Computed values

According to PBEsol, RuRh2In3 (space group P4/mmm) has a volume of 16.2 Å³ per atom.
At the LDA level, orthorhombic Al (space group Cmcm) shows a volume of 17.0 Å³ per atom. Measurements on Al (Fm-3m) find a volume of 16.60 Å³/atom (diffraction).
According to r2SCAN, monoclinic SrBiS₂Cl (space group C2/m) has a volume of 29.4 Å³ per atom.
At the WC level, tetragonal YZnGa₂ (space group P4/mmm) shows a volume of 18.3 Å³ per atom.
At the r2SCAN level, MnIr5 (space group P2/m) shows a volume of 14.0 Å³ per atom.
At the r2SCAN level, cubic TaVMoCu (space group F-43m) shows a volume of 14.9 Å³ per atom.
According to r2SCAN, rhombohedral Li₂CuRh₃S₆ (space group R-3) has a volume of 15.4 Å³ per atom.
According to HSE06, tetragonal Zr₂Si₃C₅ (space group I-4m2) has a volume of 12.5 Å³ per atom.
At the N12 level, tetragonal ordered Ca₃Mg₀.₅Cd₁.₅In₀.₅Ga₀.₅ (space group I4mm) shows a volume of 27.1 Å³ per atom.
According to r2SCAN, hexagonal Zr₂CSb (space group P6₃/mmc) has a volume of 18.0 Å³ per atom.
According to r2SCAN, orthorhombic ordered CsSnCl₂.₅I₀.₅ (space group Amm2) (biaxially strained by +2% in the (001) plane) has a volume of 38.9 Å³ per atom.
At the BEEF-vdW level, orthorhombic Ba₂MgO₃ (space group Immm) shows a volume of 17.7 Å³ per atom.
According to PBEsol, cubic NdNi₄Ag (space group F-43m) (remark: doubtful) has a volume of 13.8 Å³ per atom.
According to PBEsol, monoclinic ZrScRh₁₀ (space group C2/m) has a volume of 14.4 Å³ per atom.
According to PBEsol, tetragonal ordered Ba₀.₅Sr₀.₅TaNO₂ (space group I4mm) has a volume of 13.6 Å³ per atom.
According to MS-PBEl, rhombohedral CuGaW₂O₆ (space group R3) has a volume of 10.7 Å³ per atom.